| formula | symmetry | method | remark | bulk modulus [GPa] | measured |
|---|---|---|---|---|---|
| LiBa₄Ta₃O₁₂ | Im3̄m, no. 229 | SevenNet-0 (machine-learned potential) | - | 128 | - |
| Mg₂TaN₃ | C2/c, no. 15 | MACE-MPA-0 (machine-learned potential) | - | 121 | - |
| zirconium orthogermanate (ZrGeO₄) | I4₁/amd, no. 141 | PBEsol | - | 205 | ZrGeO4 (I41/a): bulk modulus 238 GPa (high-pressure angle-dispersive powder X-ray diffraction) |
| ScIn₂Ga₂N₅ | Immm, no. 71 | PBEsol | - | 201 | - |
| Cs₂HfF₄I₂ | I4/mmm, no. 139 | PET-MAD-S 1.6 (machine-learned potential) | - | 12 | - |
| Fe₄CoAl₅ | P4/mmm, no. 123 | SevenNet-l3i5 (machine-learned potential) | - | 194 | - |
| B1 indium mononitride | - | PBEsol | - | 182 | bulk modulus 170 GPa |
| alpha-silver gallate | R3̄m, no. 166 | PBEsol | - | 156 | bulk modulus 169 GPa (3-layer polytype, powder, synchrotron XRD to 9.7 GPa) |
| CoAu₂CuIn | P3m1, no. 156 | MACE-MPA-0 (machine-learned potential) | - | 96 | - |
| Rb2PbHfSe4 | P2/m | PBEsol | - | 38 | - |
| Fe₂CuAlC | P4/mmm, no. 123 | r2SCAN | doubtful | 178 | - |
| SrCoCuGe₂ | I4̄m2, no. 119 | MACE-MPA-0 (machine-learned potential) | - | 64 | - |